Calculated properties

- In$_2$AuSb$_2$ (P2/c), (0 0 1) surface plane, 5.7 Å film: PBE+D3(BJ) (remark: doubtful: it includes the strain energy of another functional's geometry) surface energy γ 0.58 J/m^2
- strontium magnesium fluoride (SrMgF$_4$) (P4/mmm): r2SCAN meta-GGA average volume per atom 13.0 Å³ per atom; vs experimental value: SrMgF4 (P21): volume 13.31 Å³/atom (298 K, diffraction)
- TiCoGe (P31m): PET-OMat-S (machine-learned potential) average volume per atom 13.8 Å³ per atom
- orthorhombic silver aluminate: SevenNet-l3i5+D3(BJ) (machine-learned potential) average volume per atom 12.8 Å³ per atom; vs experimental value: volume 12.73 Å³/atom (diffraction)
- ordered Sn$_{0.5}$Ge$_{0.5}$O$_2$ (Cmmm), (1 0 0) surface plane, 6.5 Å film: PBE+D3 (remark: doubtful: it includes the strain energy of another functional's geometry) surface energy γ 1.06 J/m^2
- ZnCuS$_2$ (P3m1): DFT (PBE) density of states within about 0.2 eV of the Fermi energy 0.515 states/eV per atom, mean magnitude of the group velocity on the Fermi surface 3.623 10⁵ m/s
- AuAlSe2 (Pmn21): PBE+D3(BJ) unit-cell edge length a 3.927 Å, unit cell dimension b 10.82 Å, lattice parameter c 4.381 Å, D$_{calc}$ 6.811 g/cm^3, mean NN distance 2.451 Å, mean spacing of neighbouring layers 5.412 Å
- BiSbSe$_2$Te (P2/m), P$_{\mathrm{Se}}$ center (next to 1 Bi and 2 Sb), 12.5% P: PBE+D3(BJ) calculated largest energy gap near the Fermi level 0.231 eV, calculated energy of the lowest unoccupied state relative to the highest occupied state 0.000 eV; vs experimental value: undoped BiSbSe2Te (alloy, R-3m): band gap 0.26 eV (5 K, onset of infrared transmittance)
- mercury telluride (HgTe), slab cut parallel to the (110) plane, about 7 Å thick, with Se for the outermost Te: HSE06@PBE calculated E$_g$ 0.98 eV
- ordered Sn$_{0.375}$Si$_{0.625}$ (R3m), Al$_{\mathrm{Sn}}$ center (site 1 of 3), 1 in 12: DFT (PBE) density of states within about 0.4 eV of the Fermi energy 0.114 states/eV per atom
- NiRu (R-3m), (10-10) surface plane, 6.0 Å film: DFT-LDA density of states within about 0.2 eV of the Fermi energy 1.837 states/eV per atom
- GaAlS3 (C2/m): DFT (PBEsol) separation of the closest pair of atoms 2.229 Å
- Al$_3$Ga$_4$As$_7$ (R3m), Cd$_{\mathrm{Al}}$ center (site 2 of 3), 1 in 9: r2SCAN+rVV10 (remark: doubtful: it includes the strain energy of another functional's geometry) energy of substitution 1.67 eV
- Mo$_3$W$_2$Al (Pm): SevenNet-0 (machine-learned potential) E$_{form}$ -0.07 eV per atom
- AlInCo$_4$Fe$_2$ (R-3m), Cr$_{\mathrm{Fe}}$ center, 25% Cr: DFT (PBEsol) unit-cell edge length a 4.060 Å, lattice parameter c 20.10 Å, avg. dopant–NN distance (14 neighbors) 2.661 Å, ΔV/V (per-atom volumes) 0.082 %
- ordered W$_{0.5}$Mo$_{0.5}$S$_2$ (P-6m2), Mo$_{\mathrm{i}}^{×}$ center, 24-atom cell: HSE06 hybrid DFT (remark: doubtful) total spin magnetic moment of the cell 0.500 μB, largest on-site spin moment 0.146 μB